First-principles data

r²SCAN, at 300 K with vibrations gives beryllium telluride (BeTe) in F-43m a volume of 22.9 Å³ per atom.
Experiment gives NaB3O5 (P21/c) a formation enthalpy of -2299.1 kJ/mol (monoclinic, 298 K). vdW-DF-cx gives sodium triborate (NaB3O5) in P2_1/c a formation energy of -2.44 eV per atom.
Measurements on AlO(OH) (Pmn21) find a volume of 7.05 Å³/atom (diffraction). vdW-DF3-opt2 predicts that δ-aluminium oxide hydroxide in Pmn2_1 has a volume of 7.1 Å³ per atom.
Experimentally, Si (Fd-3m) has a zone-centre TO phonon of 520 cm⁻¹ (diamond, degenerate with LO, Raman) and a zone-centre LO phonon of 15.5 THz (degenerate LO and TO at zone centre). BLYP predicts that elemental silicon (Si) has a TO phonon at Γ of 490 cm⁻¹ and a LO phonon at Γ of 490 cm⁻¹.
B3LYP gives spinel silver orthomolybdate a highest phonon at Γ with LO-TO splitting of 889 cm⁻¹.
As measured, RuGa (Pm-3m) has a = 3.01 Å (CsCl type). r²SCANh gives B2 RuGa in Pm-3m a lattice constant a of 2.990 Å.
SCAN gives Rh2TiSn in I4/mmm a lattice constant a of 4.096 Å and a lattice constant c of 7.318 Å.
In experiments on Mn2Sb (P4/nmm), the formation enthalpy is -7.8 kcal/mol (298 K). PET-OMATPES (a learned potential that was trained on r²SCAN), at its own relaxed structure and not DFT's predicts that tetragonal Mn2Sb in P4/nmm has a formation energy of -0.23 eV per atom.